Calculated properties

compound	space group	case	method	remark	result	experimental value
Ge2ZnS2Te	P-3m1, no. 164	fixed Ge2SnS2Te cell	DFT-HSE06	-	calculated lowest direct bandgap 1.410 eV	-
Cu3Au-type Pt3Sn	-	-1% uniaxial strain parallel to [111]	revTPSS	-	average volume per atom 16.0 Å^3/atom	unstrained Pt3Sn (Pm-3m): volume = 16.00 Å³/atom (diffraction)
Pb7SnSe8	Fm-3m	-	DFT-r2SCAN	-	Poisson's ratio (Hill) 0.258; longitudinal acoustic velocity (polycrystalline average) 3.422 km/s; isotropic aggregate VS 1.953 km/s; elastic Debye temperature θD 209.8 K	-
ordered In0.5Ga0.5P0.75As0.25	Pm, no. 6	ε_biax = +1.5% in the (001) plane	optB88-vdW	doubtful: the gap is so narrow that the bands may be crossed or inverted	calculated energy gap 0.03 eV	-
Sn3Ge12C	P3m1, no. 156	-	DFT-HSE06	doubtful: it includes the strain energy of another functional's geometry	formation enthalpy 0.28 eV per atom	-
ordered In0.8Al0.1Ga0.1As	Cm, no. 8	+2% uniaxial strain parallel to [010]	DFT-HSE06	-	calculated energy gap 0.55 eV	-
CaMgCu2As2	P-3m1	-	HSE12s	-	calculated lowest direct bandgap 0.974 eV	-
Ta2MoPd9	P4/mmm, no. 123	ε_biax = +3.6% in the (001) plane	DFT-PBEsol	-	average volume per atom 15.4 Å^3/atom	-